SbB$_{2}$NAs$_{2}$ (Imm2, #44), at 2 GPa; r²SCAN+D3(BJ); distance from B to its farthest first-shell neighbor 2.039 Å; change in cell volume -2.352 %
MgCd$_{2}$Zn$_{2}$O$_{5}$ (P1, #1), -1% biaxial strain in the (001) plane; hybrid DFT (HSE06); calculated band gap 1.95 eV
MAX-phase Ta$_{2}$GaC; DFT (r2SCAN); density of electronic states g(E) within roughly 0.2 eV on either side of the Fermi level 0.357 states/eV per atom
Hf$_{3}$Pd$_{2}$Pb$_{3}$ (P-62m, #189); hybrid DFT (HSE06); calculated band gap 0.00 eV
SrCa$_{4}$MgSe$_{6}$ (C2/m, #12); DFT (r2SCAN); average volume per atom 26.1 Å3/atom
SrCa$_{3}$Mg$_{4}$ (P4/mmm, #123); hybrid DFT (HSE06); bulk modulus B 23 GPa
KInBiH (P3m1); DFT (PBEsol); formation enthalpy -0.22 eV per atom
Sn$_{3}$TeS$_{3}$Se$_{2}$ (P3m1, #156), on the lattice of Pt3TeS3Se2; HSE06+D3(BJ); density of electronic states g(E) within roughly 0.2 eV on either side of the Fermi level 0.061 states/eV per atom
HfS$_{2}$ (P4$_{2}$/nmc, #137); r²SCAN+rVV10; average volume per atom 20.1 Å3/atom
C$_{5}$H$_{5}$FBrN (P2$_{1}$/m, #11); r²SCAN+D4; calculated band gap 2.79 eV
Cs$_{4}$SrCaMg$_{2}$Bi$_{4}$ (P1, #1); SevenNet-0 (machine-learned potential) (remark: doubtful: it relaxed to a cell whose proportions differ from the given one's by over 8%); transverse sound velocity v$_{t}$ of the polycrystalline aggregate 1.257 km/s; θ$_{D}$ from elastic constants 117.7 K
Rb$_{2}$TeBr$_{2}$Cl$_{2}$I$_{2}$ (C2/m, #12), -1.5% uniaxial strain along [010]; DFT (PBEsol) (remark: doubtful); electron band mass 0.45 mₑ
Sb4SSe5 (C2/m); PET-OMat-S (machine-learned potential); bulk modulus B 24 GPa
TaV$_{2}$Nb$_{2}$Si$_{10}$ (I4/mmm, #139), at 7.5 GPa; DFT (PBEsol); density of electronic states g(E) within roughly 0.4 eV on either side of the Fermi level 0.363 states/eV per atom
Y4SnTe4 (C2/m); PET-OMAD-S (machine-learned potential); average volume per atom 31.3 Å3/atom
AuCu3-type YPd$_{3}$; DFT (LDA); average volume per atom 16.2 Å3/atom [expt.: volume = 16.89 Å³/atom (diffraction)]